Task: estimate the GGA-PBE result for InFe<sub>2</sub>La<sub>2</sub> [No. 127].
Answer: lattice parameter a 7.378 Å and cell length c 4.306 Å

Q: What does DFT-LDA give for AgCo<sub>3</sub> [No. 187] (on the lattice of Co3Pd)?
A: The total magnetic moment per atom is 1.11 μB/atom.

Q: What does LDA (VWN) give for BiCuLi [No. 216]?
A: The electronic DOS in a window of about ±0.2 eV centered on the Fermi energy is 0.447 states/eV per atom and the Fermi velocity averaged over the Fermi surface is 7.439 10⁵ m/s.

Q: What does GGA-PBEsol give for SbFeSe<sub>3</sub> [No. 161]?
A: The total magnetic moment per atom is 0.00 μB/atom.

Task: estimate the SevenNet-l3i5 (machine-learned potential) result for Na4MnTe2Cl2 [I4/mmm] (remark: not the ground state).
Answer: mean atomic volume 26.7 Å^3/atom

Q: What does HSEsol give for an ultrathin sheet of GeSb<sub>2</sub>Se<sub>2</sub>Te<sub>2</sub> (+1.2% biaxial strain in its plane)?
A: The theoretical min. direct gap is 0.784 eV.

Q: What does PET-MAD-S 1.6 (machine-learned potential) give for FeB-type TiSi (+2.25% biaxial strain in the (001) plane)?
A: The mean atomic volume is 15.3 Å^3/atom.

Q: What does GGA-PBEsol give for Pt<sub>5</sub>La [No. 191]?
A: The mean atomic volume is 18.2 Å^3/atom.
In the lab, Pt5La (P6/mmm) shows a volume of 18.42 Å³/atom (diffraction).

Task: estimate the GGA-PBEsol result for an ultrathin sheet of GeSe.
Answer: ionization potential (IP) 4.31 eV

Q: What does optB86b-vdW give for Pb5C3Ge2 [P3m1]?
A: The electronic DOS in a window of about ±0.2 eV centered on the Fermi energy is 0.211 states/eV per atom.

Q: What does GGA-PBEsol give for Pb2TiSnO6 [Amm2]?
A: The lattice parameter a is 3.995 Å, the lattice constant b is 7.966 Å, the cell length c is 8.236 Å and the ρ<sub>calc</sub> is 8.578 g cm⁻³.

Task: estimate the revPBE result for rutile TiO<sub>2</sub> [No. 136] (+1.5% uniaxial strain along [001], other dimensions held) (remark: doubtful: it includes the strain energy of another functional's geometry).
Answer: strain energy per atom -8.656 meV atom⁻¹

Q: What does r2SCAN meta-GGA give for Mn [No. 229] (remark: not the ground state; doubtful)?
A: The total magnetic moment per atom is 1.15 μB/atom.

Q: What does MACE-MPA-0+D3(BJ) (machine-learned potential) give for InSc<sub>5</sub>N<sub>6</sub> [No. 12]?
A: The K<sub>0</sub> is 207 GPa.

Task: estimate the DFT-LDA result for GeSb<sub>2</sub>SeTe<sub>3</sub> [No. 44] (remark: doubtful: it includes the strain energy of another functional's geometry).
Answer: ΔH<sub>f</sub> -0.03 eV/atom

Task: estimate the GGA-PBEsol result for La<sub>2</sub>S<sub>2</sub>Te [No. 139] (at 6 GPa).
Answer: lattice parameter a 4.378 Å, cell length c 13.44 Å, ρ<sub>calc</sub> 6.052 g cm⁻³, mean nearest-neighbor separation 2.872 Å, min. S–1NN distance 2.696 Å and d<sub>max</sub> from S to its first coordination shell 2.696 Å

Task: estimate the SevenNet-0 (machine-learned potential) result for Ti<sub>2</sub>VHfO<sub>8</sub> [No. 35].
Answer: lowest q = 0 optical phonon frequency ν<sub>opt</sub> (minus sign if imaginary) -119.2 cm^-1

Q: What does GGA-PBE give for a sheet of MgCdCl4 (remark: without LO-TO splitting)?
A: The highest-frequency Γ mode without LO–TO splitting is 312 cm^-1.

Q: What does GGA-PBEsol give for BAlP<sub>2</sub> [No. 156] (remark: doubtful: the gap is so narrow that the bands may be inverted)?
A: The reciprocal of the direction-averaged inverse hole effective mass is 0.410 m_e.

Task: estimate the r2SCAN meta-GGA result for kesterite-type SnZnCu<sub>2</sub>S<sub>4</sub>.
Answer: ΔH<sub>f</sub> -0.58 eV/atom
Measurements on SnZnCu2S4 (I-4) find a formation enthalpy of -467.6 kJ/mol.

Task: estimate the GGA-PBEsol result for In2Ga2SbAs3 [Pm].
Answer: theoretical energy band gap 0.00 eV

Task: estimate the GGA-PBEsol result for Ta<sub>2</sub>LiAgO<sub>6</sub> [No. 146] (on the lattice of NaLiTa2O6) (remark: doubtful).
Answer: reciprocal of the direction-averaged inverse hole effective mass 1.901 m_e

Q: What does GGA-PBEsol give for schiavinatoite (BNbO<sub>4</sub>) (remark: without LO-TO splitting)?
A: The highest-frequency Γ mode without LO–TO splitting is 972 cm^-1.

Q: What does WC give for TiZrPb<sub>2</sub>O<sub>6</sub> [No. 107]?
A: The theoretical energy band gap is 2.21 eV.

Task: estimate the GGA-PBE result for Na4RuIrO6 [C2] (at 6 GPa).
Answer: total magnetic moment per atom 0.25 μB/atom

Q: What does SevenNet-l3i5 (machine-learned potential) give for Ti<sub>2</sub>WHfO<sub>8</sub> [No. 44] (-1.6% uniaxial strain along [010])?
A: The mean atomic volume is 11.5 Å^3/atom.

Task: estimate the r2SCAN meta-GGA result for Hf<sub>3</sub>Ge<sub>3</sub>N<sub>8</sub> [No. 174].
Answer: electron effective mass 0.33 m_e

Task: estimate the SevenNet-l3i5 (machine-learned potential) result for PtGe<sub>2</sub>Se<sub>3</sub> [No. 71] (remark: without LO-TO splitting).
Answer: highest-frequency Γ mode without LO–TO splitting 150 cm^-1

Q: What does MACE-MPA-0 (machine-learned potential) give for Zn<sub>3</sub>Rb<sub>2</sub>N<sub>2</sub>Te [No. 191] (remark: without LO-TO splitting)?
A: The highest-frequency Γ mode without LO–TO splitting is 705 cm^-1.

Q: What does GGA-PBE give for CrFeSeTe [P3m1] (remark: doubtful)?
A: The electronic DOS in a window of about ±0.2 eV centered on the Fermi energy is 0.501 states/eV per atom and the spin polarization around the Fermi energy is 81.22 %.

Task: estimate the PBE+U result for OsFeO<sub>4</sub> [No. 12].
Answer: maximum atom-resolved spin moment 4.210 Bohr magnetons

Q: What does MACE-MPA-0 (machine-learned potential) give for Ga<sub>3</sub>Ag<sub>2</sub> [No. 164]?
A: The K<sub>0</sub> is 58 GPa.